Simulation summary

| Formula | Symmetry | Case | Functional | Computed E<sub>g</sub> (DD-RSH-CAM) [eV] | measured |
|---|---|---|---|---|---|
| ilmenite KO<sub>3</sub>Sb | - | atoms: as cut | DD-RSH-CAM | 6.50 | - |
| F<sub>18</sub>O<sub>19</sub>Pb<sub>4</sub>Sc<sub>16</sub> | C2 | - | DD-RSH-CAM | 4.59 | - |
| BaO<sub>3</sub>Te | P2<sub>1</sub>/m | - | DD-RSH-CAM | 4.71 | optical gap 3.8 eV (from a Tauc plot for direct transitions, at an unstated temperature, by diffuse reflectance, on a powder) |